## monoclinic TiClF2 (space group Cm, monoclinic)
r2SCAN+U results
remark: the magnetic order is undecided
largest atomic magnetic moment: 0.70 Bohr magnetons
magnetic polarization J: 0.17 T
energy of the lowest non-ferromagnetic order relative to the ferromagnetic state: 0.1 meV per magnetic atom

## Ta2Be2C3 (space group R-3m)
r²SCAN results
volume: 9.3 Å^3/atom

## orthorhombic TiVO4 (space group Cmmm, orthorhombic)
r²SCAN results
remark: the magnetic order is undecided
net magnetization: 0.17 μB per atom

## Ta5Si3C Nowotny phase
PBE results
volume: 14.7 Å^3/atom

## tetragonal AgCuO (space group I4/mmm, tetragonal), spin polarization neglected
HSE06 results
heat of formation: -0.19 eV atom⁻¹

## tetragonal EuCuBeSi2 (space group I-4m2, tetragonal)
PBE results
theoretical E_gap: 0.00 eV

## orthorhombic molybdenum mononitride (MoN) (space group Pnma, orthorhombic)
PBEsol results
density: 9.23 g/cm3
N(E_F): 0.45 per eV per atom
measured: MoN (hexagonal): density 9.2 g/cm³ (298 K)

## orthorhombic CsYCdSe3 (space group Cmcm, orthorhombic)
HSE06 results
theoretical minimum direct energy gap: 3.14 eV
measured: optical gap 2.54 eV (for light along the 11.1 Å axis, at an unstated temperature, by optical absorption, on a single crystal)

## monoclinic Y2MnFeO6 (space group P21/c, monoclinic)
r2SCAN+U results
maximum altermagnetic splitting ΔE_max: 0.33 eV
energy gain of the most stable altermagnetic configuration over the lowest non-altermagnetic one: 1.1 meV per magnetic atom

## monoclinic Ca2BN2Cl (space group C2/m, monoclinic)
r²SCAN results
density: 2.10 g/cm3
ΔE vs. competing phases: 91 meV/atom
energy of cohesion: 5.20 eV atom⁻¹
measured: Ca2BN2Cl (orthorhombic): density 2.523 g/cm³ (from X-ray cell)

## orthorhombic Tl2Mn3Se4 (space group Ibam, orthorhombic)
r²SCAN results
largest atomic magnetic moment: 4.07 Bohr magnetons
magnetic polarization J: 0.00 T
energy of the lowest non-ferromagnetic order relative to the ferromagnetic state: -284 meV per magnetic atom

## trigonal calcium magnesium nitride (CaMg2N2) (space group P-3m1, trigonal)
diffusion Monte Carlo on cohesion (with LDA's fixed nodes) results
cohesive energy E_coh from diffusion quantum Monte Carlo: 3.87 eV atom⁻¹